First-principles data

Task: estimate the HSE result for the CdPbSSe(11-20) surface (R3m, rhombohedral) (film 8.3 angstroms in thickness).
Answer: CBM depth below vacuum 3.28 eV

Task: estimate the HSE06@PBE result for a sheet of InSe (R3m) (1 layer).
Answer: CBM depth below vacuum 4.07 eV
Experimentally, InSe (layered, R3m) has an electron affinity of 4.45 eV (few layers).